GGA-PBEsol run on GeSeSn2Te2 in No. 156 finished: atomic volume = 27.8 Å3/atom
GGA-PBE run on NbRu2Ta(110) surface in No. 123, 4.3 Å slab finished: mean density of states in a window of roughly ±0.2 eV centred on E_F = 1.138 states/eV per atom
rigid-ion Morse (force field) run on MgNiO2 in R-3m, (11-20) surface, 9.0 Å film finished: specific surface energy = 2.04 J/m^2
r2SCAN+rVV10 run on Mo2S3Se in No. 44, iron at the molybdenum position (Fe_Mo) (next to 2 S and 4 Se), site fraction 1/8 finished: total spin moment m_s of the cell = 2 μ_B, largest on-site spin moment = 2.418 μ_B
GGA-PBE run on L12 Ga3Lu finished: atomic volume = 18.8 Å3/atom [experiment: volume 18.11 Å³/atom (diffraction)]
GGA-PBEsol run on beta-Li3N, neutral hydrogen interstitial (H_i), in the lithium-rich limit, using a cell of 24 atoms finished: formation energy E_f = 1.19 eV
PET-OMat-S (machine-learned potential) run on MoP3TaW in No. 38, neutral antisite tungsten on the molybdenum sublattice (W_Mo), 30 atoms per supercell, pure elements as reference finished: formation energy E_f = 0.48 eV
r²SCAN run on As2Mo(100) surface in No. 12, 7.9 Å slab finished: specific surface energy = 1.23 J/m^2
GGA-PBEsol run on GeMgO4Zn in No. 74, nitrogen at the oxygen position (N_O) (next to 1 Ge, 1 Mg and 2 Zn), site fraction 1/16 finished: lattice constant a = 5.879 angstrom, unit-cell edge length b = 5.869 angstrom, c = 8.594 angstrom, mean distance between the dopant and its 4 nearest neighbours = 1.971 angstrom, ΔV_atom/V_atom = 0.338 %
GGA-PBE run on ClK(110) surface, 6.8 Å slab finished: ionization potential (IP) = 5.64 eV [experiment: ClK (Fm-3m): ionisation energy 8.72 eV (photoelectric threshold)]
LDA run on GeSe2Sn in No. 11, sheet, 1-layer (remark: doubtful) finished: electron affinity = 3.62 eV
rVV10 run on NaCdSb in Pnma, In substituting for Cd, 1 in 8 (remark: doubtful: it includes the strain energy of another functional's geometry) finished: substitutional energy = 0.37 eV